{"compound": "BaMn2Bi2", "space_group": "I4/mmm", "system": "biaxial ε∥ = +2.4%, (100) plane", "method": "GGA-PBEsol", "lattice constant c [Å]": 14.49, "density [g/cm³]": 7.857, "mean distance to the nearest neighbour [Å]": 2.947, "shortest distance from Mn to its first shell of neighbours [Å]": 2.765, "longest distance from Mn to its first shell of neighbours [Å]": 3.117, "strain normal to the (100) plane [%]": -1.634, "measured": "unstrained BaMn2Bi2 (ThCr2Si2-type tetragonal, I4/mmm): a = 4.49, c = 14.687 Å (300 K, powder XRD)"}
{"compound": "SrCu2O2", "space_group": "I41/amd", "system": "+0.8% biaxial strain in the (001) plane", "method": "GGA-PBE", "lattice constant a [Å]": 5.596, "lattice constant c [Å]": 9.806, "density [g/cm³]": 5.336, "mean distance to the nearest neighbour [Å]": 1.977, "shortest distance from Cu to its first shell of neighbours [Å]": 1.857, "longest distance from Cu to its first shell of neighbours [Å]": 1.857, "measured": "unstrained SrCu2O2 (I41/amd): a = 5.48, c = 9.82 Å, density = 5.51 g/cm³ (single crystal, direct density measurement)"}
{"compound": "ordered Si1.5Ge0.5C", "space_group": "Cmc21", "method": "PET-MAD-S 1.6 (machine-learned potential)", "shear modulus (Hill average) [GPa]": 115.2, "Young's modulus (Hill average) [GPa]": 276.5, "Poisson's ratio (Hill average)": 0.201, "Vickers hardness (empirical estimate) [GPa]": 17.39, "longitudinal speed of sound in a polycrystal [km/s]": 8.973, "transverse speed of sound in a polycrystal [km/s]": 5.492}
{"compound": "cubic PbZrO3", "space_group": "Pm-3m", "method": "GGA-PBE", "shear modulus (Hill average) [GPa]": 78.13, "Young's modulus (Hill average) [GPa]": 201.0, "elastic constant C11 [GPa]": 294.0, "elastic constant C12 [GPa]": 88.13, "elastic constant C44 [GPa]": 64.88, "Poisson's ratio (Hill average)": 0.286, "measured": "C11 = 180 GPa (cubic perovskite, single crystal, paraelectric phase, just above Tc, slightly clamped, Brillouin light scattering), C44 = 62.6 GPa (cubic perovskite, single crystal, paraelectric phase, close to the antiferroelectric transition temperature, Brillouin light scattering)"}
{"compound": "Ta2NbAl6", "space_group": "C222", "method": "GGA-PBE", "density [g/cm³]": 6.715, "mean distance to the nearest neighbour [Å]": 2.724, "lattice constant a [Å]": 4.996, "lattice constant b [Å]": 8.745, "lattice constant c [Å]": 6.982, "mean distance from the Al site to its 10 nearest neighbours [Å]": 2.840}
{"compound": "FePtAs", "space_group": "P-62m", "system": "lattice parameters set to FePtP values", "method": "GGA-PBE", "mean distance to the nearest neighbour [Å]": 2.405, "mean distance from the As site to its first shell of neighbours [Å]": 2.426}
{"compound": "Mg6CdZnO8", "space_group": "Cmmm", "method": "LDA", "mean electron effective mass [electron masses]": 0.33}
{"compound": "NiClI", "system": "two-dimensional (2D) nanosheet, in-plane εxx = εyy = -0.5%", "method": "vdW-DF2", "remark": "doubtful", "ionization potential [eV]": 6.56}